Computed values

crystal  symmetry  method  volume [Å³/atom]  measured
Na2Ag2Br3Cl  P4/mmm  DFT (PBEsol)  23.2  -
rhombohedral Zn5La2NaI2  R-3m  r2SCAN meta-GGA  24.8  -
tetragonal PdRb2Cl4  P4/mmm  r2SCAN+rVV10  31.3  -
NaLi3MoO5  Cc  r2SCAN+rVV10  9.8  -
monoclinic SnCdLa2O6  P21/c  r2SCAN meta-GGA  14.2  -
L10 MnIr  P4/mmm  r2SCAN meta-GGA  13.6  volume 13.53 Å³/atom (diffraction)
hexagonal LiBF4  P63  r2SCAN+rVV10  14.8  LiBF4 (P3121): volume 12.67 Å³/atom (200 K, diffraction)
SrSn3S4  R3m  r2SCAN+rVV10  26.5  -
rhombohedral Ru3V3Si2  R32  r2SCAN+rVV10  12.8  -
Rb2Te2  P-62m  r2SCAN+rVV10  46.6  -
trigonal ScCa2S3  P-3m1  r2SCAN meta-GGA  20.9  -
monoclinic SnTiO4  Pc  r2SCAN+rVV10  11.2  -
monoclinic Rh2AgNaO4  P2/m  r2SCAN meta-GGA  11.4  -
monoclinic Cs2S2O7  C2  r2SCAN meta-GGA  19.9  -
RbAuO  I4/mmm  r2SCAN meta-GGA  24.1  -
hexagonal AlPd2Y  P63/mmc  r2SCAN meta-GGA  18.7  -
rhombohedral AgNaAs2Te4  R-3m  r2SCAN+rVV10  26.7  -
Tl2(OH)Cl  P21/m  r2SCAN meta-GGA  21.9  -
monoclinic Zn3Mg2Ge4As9  C2  r2SCAN meta-GGA  23.4  -
orthorhombic PdHf3H2  Pmmm  r2SCAN meta-GGA  14.2  -
trigonal Nb3HfNa5O12  P3  r2SCAN meta-GGA  12.4  -
K2ZnOS  Ima2  r2SCAN meta-GGA  21.5  -
tetragonal BiBaO2Br  I4mm  r2SCAN meta-GGA  22.9  -
orthorhombic MgCa2N2  Pbcn  r2SCAN meta-GGA  15.2  -
orthorhombic CdCu2GeF8  Cmmm  r2SCAN+D4  13.0  -
hexagonal PtIrLa2I  P-6m2  r2SCAN+rVV10  28.7  -
PbIn3F5  R32  optB86b-vdW  17.7  -
monoclinic WOBrCl  C2/m  r2SCAN+rVV10  20.1  -
tetragonal AgCsI2  I-4m2  r2SCAN+rVV10  40.3  -
monoclinic Na3Br3Cl2O4  C2/m  r2SCAN meta-GGA  20.9  -
BaCdSe2  P3m1  r2SCAN+rVV10  32.8  -
Rb2K2BeAs2  R-3m  r2SCAN meta-GGA  36.6  -